Computed values

[DFT-PBEsol] Ge3Si3N8 (R3, #146) (remark: doubtful): hole mass (harmonic mean over directions) = 1.496 m_e
[PBE+D3(BJ)] Hf2SSe3 (P3m1, #156): lattice constant a = 3.688 Å, lattice constant c = 23.96 Å, density = 7.367 g/cm³, mean distance to the nearest neighbour = 2.626 Å
[DFT-PBEsol] AlIn3O6 (R3, #146): formation energy = -1.96 eV/atom
[HSE06@PBE] AlGa6InN8 (Cm, #8), under uniaxial strain of -1.5% in the [100] direction: calculated band gap = 2.85 eV
[PET-OMat-S+D3(BJ) (machine-learned potential)] SrH4O3 (Pmc21, #26), (100) biaxial strain, ε = +1.6%: volume = 9.5 Å³/atom
[DFT-PBE] BaS2 (C2/c, #15): volume = 30.0 Å³/atom; vs experimental value: volume 29.04 Å³/atom (diffraction)
[SevenNet-l3i5 (machine-learned potential)] VBiBr6, freestanding sheet, uniaxial strain of +2% parallel to the shortest primitive vector: energy relative to the unstrained cell = 0.659 meV/atom, uniaxial stress, positive in tension = 0.199 N/m
[DFT-r2SCAN] Si7C (C2/m, #12): shortest distance from C to its first shell of neighbours = 1.949 Å, longest distance from C to its first shell of neighbours = 2.114 Å
[PET-MAD-S 1.6 (machine-learned potential)] Zn2TeSe (P-4m2, #115), (100) biaxial strain, ε = +0.5%: energy relative to the unstrained cell = 0.380 meV/atom, mean in-plane stress, positive in tension = 0.495 GPa
[DFT-PBEsol] Sn2TiZrBa4O12 (I4/mmm, #139), (100) biaxial strain, ε = +2% (remark: doubtful): hole mass (harmonic mean over directions) = 1.296 m_e
[DFT-r2SCAN] Ba2BiPbS6 (C2/m): formation energy = -1.05 eV/atom
[DFT-PBE] WMoIrCu (Pmm2): density of states within about 0.2 eV of the Fermi level = 0.662 states/eV per atom, mean Fermi velocity = 4.119 10⁵ m/s
[MACE-MPA-0 (machine-learned potential)] TiHfSr2O6 (P4/mmm, #123), (001) biaxial strain, ε = +1.5%: energy relative to the unstrained cell = 6.404 meV/atom, mean in-plane stress, positive in tension = 5.010 GPa
[MACE-MPA-0 (machine-learned potential)] Ga2TeS (R-3m, #166): elastic constant C44 = 26.69 GPa
[DFT-PBE] Ti3HfO8 (C2/m, #12), under uniaxial strain of -0.8% in the [001] direction: hole mass (harmonic mean over directions) = 2.983 m_e, energy relative to the unstrained cell = 0.330 meV/atom, uniaxial stress, positive in tension = -1.157 GPa
[DFT-PBEsol] Sn (I4/mmm): volume = 37.0 Å³/atom; vs experimental value: Sn (I41/amd): volume 27.06 Å³/atom (298 K, diffraction)
[DFT-PBE] RuGe2 (Fm-3m, #225), constrained to the RuCu2 lattice (remark: doubtful): mean Fermi velocity = 5.023 10⁵ m/s
[MACE-MPA-0 (machine-learned potential)] VMnNP (Cc, #9): lowest optical phonon at the zone centre (negative if imaginary) = 65.02 cm⁻¹
[MS2] Fe2LuB2C (I4/mmm, #139): density of states within about 0.2 eV of the Fermi level = 0.379 states/eV per atom, spin polarisation near the Fermi level = -52.77 %, largest spin moment on one atom = 1.676 μB
[DFT-r2SCAN] VYLiO4 (P4/nmm, #129): net magnetic moment = 0.00 μB/atom
[DFT-PBEsol] Sn3Si7 (R3m, #160), uniaxial [11-20] strain of +3%, laterally clamped: mean distance to the nearest neighbour = 2.426 Å, shortest distance from Sn to its first shell of neighbours = 2.553 Å, longest distance from Sn to its first shell of neighbours = 2.829 Å
[DFT-PBEsol] WMoSe4, sheet, +1.2% biaxial strain in its plane: electron affinity = 3.85 eV
[PET-OMat-S (machine-learned potential)] In3Ta2 (P4/m, #83): bulk modulus = 104 GPa
[DFT-PBEsol] Zr2N2ClBr, sheet: calculated smallest direct gap = 2.034 eV
[optB88-vdW] NiSi2 (Fm-3m, #225): density of states within about 0.2 eV of the Fermi level = 0.304 states/eV per atom, mean Fermi velocity = 7.169 10⁵ m/s
[DFT-PBEsol] δ-Ni3Nb, (010) biaxial strain, ε = +2.4%: calculated band gap = 0.00 eV
[DFT-PBEsol] Zn4MgO5 (R3m, #160), under 5 GPa pressure: lattice constant a = 3.193 Å, lattice constant c = 38.95 Å, density = 5.300 g/cm³, mean distance to the nearest neighbour = 1.950 Å, shortest distance from Mg to its first shell of neighbours = 1.940 Å, longest distance from Mg to its first shell of neighbours = 1.951 Å
[DFT-PBEsol] BaSrTi2O6 (R3m), -1% biaxial strain in the (0001) plane: strain normal to the (0001) plane = 0.462 %
[AM05] TiCrC2 (R-3m), -1.5% biaxial strain in the (11-20) plane: density of states within about 0.2 eV of the Fermi level = 0.478 states/eV per atom, mean Fermi velocity = 2.959 10⁵ m/s
[DFT-r2SCAN] AlB2N2P (P3m1, #156): elastic constant C13 = 72.73 GPa, elastic constant C33 = 552.7 GPa, elastic constant C44 = 140.6 GPa, Poisson's ratio (Hill average) = 0.237, Vickers hardness (empirical estimate) = 20.94 GPa, longitudinal speed of sound in a polycrystal = 11.29 km/s
[PET-OMAD-S (machine-learned potential)] rutile-type ZrO2: energy relative to the P42/nmc structure = 51.67 meV/atom
[DFT (LDA)] Tl2Ga2SSe3 (P3m1) (remark: doubtful: it includes the strain energy of another functional's geometry): formation energy = -0.34 eV/atom